## 4H-germanium, -1.6% uniaxial strain along [11-20]
QSGW results
remark: doubtful
theoretical minimum direct band gap: 0.871 eV

## Ba2AuBi (Fm-3m), on the lattice of Ba2AuSb
DFT (r2SCAN) results
theoretical minimum direct band gap: 1.081 eV

## CaTi2O4-type magnesium aluminate, -0.5% uniaxial strain along [001]
r²SCANh results
theoretical minimum direct band gap: 7.139 eV

## MgPb4SSe4 (R3m)
DFT (LDA) results
theoretical minimum direct band gap: 0.860 eV

## PbSnS2 (R-3m)
hybrid DFT (HSE06) results
theoretical minimum direct band gap: 0.218 eV

## BaSrBi2O2Se3 (Cm)
hybrid DFT (HSE06) results
theoretical minimum direct band gap: 1.870 eV

## Cs2RbRhF6 (R-3), +2.25% shear strain between [11-20] and [0001]
DFT (PBEsol) results
theoretical minimum direct band gap: 2.122 eV

## lead metaantimonate (C2/m), on the lattice of PbV2O6
HSEsol results
theoretical minimum direct band gap: 2.295 eV

## Hg2MgSeTe2 (Imm2), at 3 GPa
hybrid DFT (HSE06) results
theoretical minimum direct band gap: 0.868 eV

## TiSnO4 (Cmmm), on the lattice of HfSnO4
mBJ results
theoretical minimum direct band gap: 2.575 eV

## Al5C3N (P63mc), -0.5% uniaxial strain along [11-20]
HISS results
theoretical minimum direct band gap: 2.905 eV

## ordered Cd0.5Zn0.5Te (P3m1)
TM results
remark: doubtful: the cell isn't fully relaxed
theoretical minimum direct band gap: 1.032 eV

## Cs2TlVSe4 (I-42m)
hybrid DFT (HSE06) results
theoretical minimum direct band gap: 2.582 eV

## Sn3MgO4 (Amm2)
hybrid DFT (HSE06) results
theoretical minimum direct band gap: 2.964 eV
directionally averaged hole effective mass (harmonic mean): 0.732 m0

## HfZrSnS6 (P312)
HSE06+D3(BJ) results
theoretical minimum direct band gap: 1.572 eV
directionally averaged hole effective mass (harmonic mean): 0.629 m0
Hill-averaged shear modulus G_H: 26.73 GPa
VRH-averaged elastic modulus E: 66.40 GPa
elastic stiffness constant C11: 135.9 GPa
elastic stiffness constant C12: 35.26 GPa

## double perovskite LiBa2ReO6
hybrid DFT (HSE06) results
theoretical minimum direct band gap: 3.194 eV

## CaAl2P2 (R-3m)
rSCAN results
theoretical minimum direct band gap: 1.968 eV

## ScGaN2 (Pmc21), on the lattice of ScAlN2
DFT (PBEsol) results
theoretical minimum direct band gap: 1.582 eV

## BeZnS2 (R3m), +1.6% biaxial strain in the (0001) plane, other dimensions held
DD-RSH-CAM results
theoretical minimum direct band gap: 4.968 eV

## Cd2HgS2Te (Imm2)
hybrid DFT (HSE06) results
theoretical minimum direct band gap: 0.826 eV
directionally averaged hole effective mass (harmonic mean): 0.224 m0

## KGe2H3O5 (P1)
DD-RSH-CAM results
theoretical minimum direct band gap: 5.638 eV

## ceria (cerium dioxide) (Fm-3m)
HSEsol results
theoretical minimum direct band gap: 3.728 eV
experimental value: smallest direct gap 3.37 eV (fluorite, powder, diffuse reflectance)

## Na2CaCl4 (Cmmm)
DFT (PBEsol) results
theoretical minimum direct band gap: 5.265 eV

## CsAgAu2Se2 (C2/m)
optB88-vdW results
remark: doubtful: it relaxed to a cell whose proportions differ from the given one's by over 8%
theoretical minimum direct band gap: 1.796 eV